Q: What does HSE give for AgGaTe2 (space group I-42d) (+1% uniaxial strain along [110])?
A: The V/N is 31.0 Å^3/atom.
In experiments on unstrained AgGaTe2 (I-42d), the volume is 29.51 Å³/atom (diffraction).

Q: What does r²SCAN give for InGa4P3Sb2 (space group #44) (uniaxially strained by +1.6% along [001])?
A: The calculated Eg is 0.25 eV.

Q: What does HSE06+D3(BJ) give for δ-Sb2Te (uniaxially strained by -3% along [11-20])?
A: The density of states within about 0.2 eV of the Fermi energy is 0.084 states/eV per atom, the elastic strain energy is 4.652 meV per atom and the uniaxial stress (tension positive) is -1.709 GPa.

Q: What does rev-vdW-DF2 give for β-tellurium dioxide (biaxially strained by -3% in the (001) plane) (remark: doubtful)?
A: The orientationally averaged effective hole mass (harmonic average) is 0.874 m_0.